## Pd₂CuSn (space group I4/mmm)
DFT (r2SCAN) results
atomic volume: 15.3 Å³ per atom

## SrAg₂SiS₃Se (space group P1)
DFT-PBEsol results
atomic volume: 21.9 Å³ per atom

## BaCd₃Se₄ (space group P6₃/mmc)
hybrid DFT (HSE06) results
atomic volume: 25.7 Å³ per atom

## VCo₃S₄ (space group P4̄3m)
DFT-PBEsol results
atomic volume: 16.1 Å³ per atom

## TaWGeSi₃ (space group P4mm), (100)-plane biaxial strain: -1.6%
PET-MAD-S 1.6 (machine-learned potential) results
atomic volume: 13.9 Å³ per atom

## phosphorus trioxide (P₂O₃) (space group R3m)
HSE06+D3 results
atomic volume: 17.1 Å³ per atom
lab value: P2O3 (P21/m): volume 16.60 Å³/atom (diffraction)

## Ti6LiAs2 (space group P-62m)
DFT (r2SCAN) results
atomic volume: 15.8 Å³ per atom

## Mn₂Ga₂S₅ (space group P3̄m1)
optB88-vdW results
remark: not the ground state
atomic volume: 20.3 Å³ per atom

## CsRbSrSe₂O₈ (space group R3m)
MACE-MPA-0 (machine-learned potential) results
atomic volume: 18.1 Å³ per atom

## h-magnesium oxide (space group P6₃/mmc), pressure: 2 GPa
DFT-PBEsol results
atomic volume: 10.9 Å³ per atom
lab value: MgO (Fm-3m) at ambient pressure: volume 9.34 Å³/atom (296 K, diffraction)

## Al₇P₂As₃Sb₂ (space group R3m)
HISS results
atomic volume: 23.7 Å³ per atom

## PbAg2SiS3Se (space group P1)
DFT (r2SCAN) results
atomic volume: 23.2 Å³ per atom